{"compound": "monoclinic Cd2Zn3TeSSe3", "space_group": "Pm, No. 6", "method": "PET-OMat-S (machine-learned potential)", "polycrystalline shear modulus in the Voigt-Reuss-Hill approximation [GPa]": 20.62, "aggregate Young's modulus Y (VRH) [GPa]": 54.16, "maximum zone-centre phonon frequency ω_max of the modelled cell [cm^-1]": 279.0, "mixing enthalpy with respect to R3m Cd2Zn3S2Se3 and R3m Cd2Zn3Te2Se3 [meV per atom]": 2.503, "ν_VRH": 0.313, "aggregate compressional wave velocity VP [km/s]": 3.845}
{"compound": "tetragonal LaRhSn3", "space_group": "I4mm, No. 107", "system": "(100) slab, thickness t = 9.5 Å", "method": "HSE06", "workfunction [eV]": 4.2}
{"compound": "rhombohedral ScNi8Au3", "space_group": "R3m, No. 160", "system": "neutral Ni vacancy (V_Ni) (site 1 of 4), 36-atom simulation cell, with respect to the elemental phases", "method": "PET-OMat-S (machine-learned potential)", "formation energy E_f [eV]": 0.7}
{"compound": "Ge2Bi2Se5", "space_group": "Cm", "method": "HSE06", "electron band mass [m_e]": 0.16}
{"compound": "ZrRuCoGa", "space_group": "F-43m", "system": "(110) surface, 6.5 Å film", "method": "LDA", "remark": "doubtful", "DOS near EF (about ±0.2 eV) [states/eV per atom]": 0.833}
{"compound": "hexagonal SnSSe", "space_group": "P63mc, No. 186", "system": "In atom occupying a Sn lattice site (In_Sn), 1 out of 8", "method": "LDA", "remark": "doubtful: it includes the strain energy of another functional's geometry", "substitution energy E_sub [eV]": 0.5}
{"compound": "tetragonal Ta8Rh2GaSn", "space_group": "P422, No. 89", "method": "optB88-vdW", "remark": "doubtful: it includes the strain energy of another functional's geometry", "formation energy [eV atom⁻¹]": -0.1}
{"compound": "cubic TaCo4Cu", "space_group": "F-43m, No. 216", "method": "PBEsol+DMFT", "largest paramagnetic-state d-shell local moment at long times [μ_B]": 0.410, "largest instantaneous d-shell magnetic moment [μ_B]": 1.492}
{"compound": "rhombohedral Pb6SnTe7", "space_group": "R-3, No. 148", "system": "Bi atom occupying a Te lattice site (Bi_Te) (next to 5 Pb and 1 Sn), 1 out of 14", "method": "HSE06", "remark": "doubtful: it includes the strain energy of another functional's geometry", "substitution energy E_sub [eV]": 1.6}
{"compound": "tetragonal MgTl2SiSe4", "space_group": "I-42m, No. 121", "method": "PBEsol", "harmonic mean of the directional hole effective masses [m_e]": 0.507, "polycrystalline shear modulus in the Voigt-Reuss-Hill approximation [GPa]": 13.08, "aggregate Young's modulus Y (VRH) [GPa]": 34.46, "elastic constant C11 [GPa]": 47.45, "elastic constant C12 [GPa]": 19.66, "elastic constant C13 [GPa]": 18.65}
{"compound": "rhombohedral zinc tin trioxide", "space_group": "R32, No. 155", "method": "HSE06", "calculated maximum gap around the Fermi energy [eV]": 3.044, "calculated energy gap between occupied and unoccupied states [eV]": 3.044, "measured": "ZnSnO3 (R-3): optical gap = 3.7 eV (at an unstated temperature, by optical absorption)"}
{"compound": "tetragonal AuCu8", "space_group": "I4/mmm, No. 139", "method": "r2SCAN", "volume [Å³ per atom]": 12}
{"compound": "NbW3S3Se5", "space_group": "P3m1", "system": "N substituting for S (site 1 of 3), 1 in 9", "method": "r²SCAN+D3(BJ)", "cell parameter a [angstrom]": 3.280, "lattice constant c [angstrom]": 25.37, "mean dopant–neighbour distance over the 3 closest atoms [angstrom]": 2.012, "relative change in volume per atom [%]": -0.748}
{"compound": "monoclinic Pd3Ni2", "space_group": "C2/c, No. 15", "system": "(001) slab, thickness t = 8.6 Å", "method": "PBEsol", "γ_surf [J m-2]": 1.8}
{"compound": "CdZn3Te4", "space_group": "R3m", "method": "HSE06", "calculated Eg [eV]": 1.8}
{"compound": "tetragonal Ba2FeGe2O7", "space_group": "P-421m, No. 113", "system": "neutral Fe vacancy (V_Fe), cell size N_atoms = 48", "method": "HISS", "calculated energy gap between occupied and unoccupied states [eV]": 2.034, "total spin magnetic moment of the cell [μ_B]": 14, "largest atomic spin magnetic moment [μ_B]": 4.088}
{"compound": "monoclinic Y2PdGe", "space_group": "P21/m, No. 11", "system": "(110) slab, thickness t = 10.0 Å", "method": "HSEsol", "remark": "doubtful: it includes the strain energy of another functional's geometry", "γ_surf [J m-2]": 1.7}
{"compound": "tetragonal iridium(IV) oxide", "space_group": "P42/mnm, No. 136", "system": "(100) slab, thickness t = 11.2 Å", "method": "r2SCAN", "remark": "doubtful: it includes the strain energy of another functional's geometry", "γ_surf [J m-2]": 2.4}
{"compound": "monoclinic Sn5Se6", "space_group": "C2/m, No. 12", "method": "TM", "remark": "doubtful: it includes the strain energy of another functional's geometry", "formation energy [eV atom⁻¹]": -0.4}
{"compound": "InGeTe3", "system": "ultrathin sheet", "method": "r2SCAN", "E_vac − E_CBM [eV]": 4.3}
{"compound": "rhombohedral Ga2Al3P5", "space_group": "R3m, No. 160", "system": "(11-20) slab, thickness t = 7.7 Å", "method": "HSEsol", "ionization potential [eV]": 6.1}
{"compound": "tetragonal VRh3Ga2", "space_group": "P4/mmm, No. 123", "method": "HSE12s", "DOS near EF (about ±0.2 eV) [states/eV per atom]": 0.329}
{"compound": "Mo7Ag", "space_group": "P4/mmm", "system": "neutral B interstitial, 32-atom cell, Ag-rich", "method": "PBEsol", "formation energy E_f [eV]": 0.9}
{"compound": "monoclinic Mg3HfTi2N6", "space_group": "C2/m, No. 12", "system": "(010) slab, thickness t = 4.6 Å", "method": "r²SCAN+SOC", "remark": "doubtful: it includes the strain energy of another functional's geometry", "γ_surf [J m-2]": 3.1}